compound; symmetry; functional; cell volume per atom [Å³/atom]; lab value
Ti2SiGe; P2/m; PBE; 15; -
CsCl-type ruthenium monosilicide; -; SevenNet-0 (machine-learned potential); 13; -
Ti2CS; P63/mmc; PET-OMat-S (machine-learned potential); 13; volume = 12.49 Å³/atom (diffraction)
LiTi2S4; Fd-3m; PBE; 19; -